{"compound": "Pt5Cd", "space_group": "C2/m", "method": "HSE06 hybrid DFT", "volume [Å³ per atom]": 15.7}
{"compound": "Sr6Ca2N4Se", "space_group": "R3m", "method": "r2SCAN+D4", "volume [Å³ per atom]": 26.5}
{"compound": "stannite Cu2HgSnSe4", "experiment": "volume 24.25 Å³/atom (diffraction)", "method": "N12", "volume [Å³ per atom]": 24.5}
{"compound": "Hf1 S1 Se1", "space_group": "P3m1", "method": "optB88-vdW", "volume [Å³ per atom]": 23.6}
{"compound": "zinc-blende GaN", "space_group": "F-43m", "experiment": "GaN (P63mc): volume 11.52 Å³/atom (diffraction)", "method": "PET-OMat-S (machine-learned potential)", "volume [Å³ per atom]": 11.8}
{"compound": "V1 W1", "space_group": "P4/nmm", "method": "MACE-MPA-0 (machine-learned potential)", "volume [Å³ per atom]": 14.9}
{"compound": "CrB-type YGe", "space_group": "Cmcm", "system": "-3.6% uniaxial strain along [100]", "method": "optB88-vdW", "volume [Å³ per atom]": 23.0}
{"compound": "Al3B2P3As2", "space_group": "R3m", "system": "+1.5% biaxial strain in the (0001) plane", "method": "HSEsol", "volume [Å³ per atom]": 17.8}
{"compound": "Ga1 Hf1 Ir1 Ru1", "space_group": "F-43m", "method": "rSCAN", "volume [Å³ per atom]": 15.3}
{"compound": "ScHfMo4", "space_group": "F-43m", "system": "at 10 GPa", "method": "HISS", "volume [Å³ per atom]": 17.0}
{"compound": "Cd3 Hg3 S4 Se2", "space_group": "Cm", "method": "Stillinger-Weber (force field)", "volume [Å³ per atom]": 25.9}
{"compound": "Zr3VP4", "space_group": "P3m1", "method": "HSE06 hybrid DFT", "volume [Å³ per atom]": 17.1}
{"compound": "Ag1 Ru1", "space_group": "P3m1", "method": "SevenNet-l3i5 (machine-learned potential)", "volume [Å³ per atom]": 15.9}
{"compound": "Li3 Nb4", "space_group": "P6/mmm", "method": "HSE06 hybrid DFT", "volume [Å³ per atom]": 16.7}
{"compound": "Ni2Fe3", "space_group": "Immm", "method": "DFT (PBEsol)", "volume [Å³ per atom]": 10.9}
{"compound": "Hf1 Lu1 O6 Ta1", "space_group": "P42nm", "method": "MACE-MPA-0+D3(BJ) (machine-learned potential)", "volume [Å³ per atom]": 12.7}